K4BeP2 (R-3m): theory against experiment

Lattice constant c: calculated: DFT-HSE06 25.17 Å; DFT-PBE 25.28 Å; DFT-r2SCAN 25.17 Å; DFT-PBEsol 25.01 Å | expt.: 25.132 Å
Volume: calculated: PET-MAD-S 1.6 (machine-learned potential) 31.87 Å³/atom; HSEsol 31.3 Å³/atom; DFT-r2SCAN 32.17 Å³/atom; DFT-HSE06 32.25 Å³/atom; PET-OMat-S (machine-learned potential) 32.71 Å³/atom; DFT-PBE 32.7 Å³/atom; DFT-PBEsol 31.34 Å³/atom; LAK 31.78 Å³/atom; PET-OMAD-S (machine-learned potential) 31.27 Å³/atom; PBEsol+D3(BJ) 29.44 Å³/atom; SevenNet-l3i5 (machine-learned potential) 32.25 Å³/atom; r²SCAN+D3(BJ)-ATM 31.46 Å³/atom; DFT (LDA) 29.5 Å³/atom; HSE06+D3 29.92 Å³/atom | expt.: 32.36 Å³/atom (diffraction)
Lattice constant a: calculated: DFT-PBE 5.603 Å; DFT-HSE06 5.579 Å; DFT-r2SCAN 5.568 Å; DFT-PBEsol 5.513 Å | expt.: 5.588 Å (diffraction)